Simulation summary

At the r²SCAN level, Hg$_2$Cd$_5$SeTe$_6$ (Imm2, orthorhombic) (ε$_{biax}$ = +2% in the (001) plane) shows a strain energy per atom of 3.233 meV per atom and a mean in-plane normal stress in the tension-positive convention of 0.740 GPa.
According to PBE, AgFeO2 (R-3m) (+3% uniaxial strain along [1-100]) has a total magnetic moment per atom of 0.3 μ_B/atom.
According to PBE, GaCa$_4$LiAs$_4$ (Cm, monoclinic) (+1.6% axial strain in the [001] direction) (remark: without LO-TO splitting) has a highest phonon wavenumber at q = 0 (without LO–TO splitting) of 460 cm⁻¹.
According to r²SCAN, ordered WReS$_{0.5}$Se$_{3.5}$ (P3m1, trigonal) (fixed W$_2$Sn$_2$SSe$_7$ cell) has a computed VBM–CBM gap of 0.0 eV.
According to PBE, Ga7Sb6As (R3m) has a DOS within ~0.4 eV of E$_F$ of 0.050 states/eV per atom.
Experimentally, unstrained FeLiPO4 (orthorhombic olivine, Pnma) has a saturation moment per atom of 0.6286 μB (single crystal, in a saturating field, 5 K, pulsed-field magnetization). At the BLYP level, olivine FeLiPO$_4$ (+1.5% axial strain in the [100] direction) (remark: not the ground state) shows a total magnetic moment per atom of 0.6 μ_B/atom.
Measurements on BiI3 (R-3) find an optical gap of 2.06 eV (the lowest bright exciton, at 50 K, by optical reflectance, on a single crystal). According to HSE06@PBE, BiI$_3$ (P-3, trigonal) has a computed VBM–CBM gap of 3.1 eV.
According to PBE+D2, ordered Sc$_{0.5}$Al$_{0.5}$N (P4/mmm, tetragonal) (ε$_{biax}$ = +0.8% in the (100) plane) has a strain energy per atom of 1.908 meV per atom and a mean in-plane normal stress in the tension-positive convention of 3.969 GPa.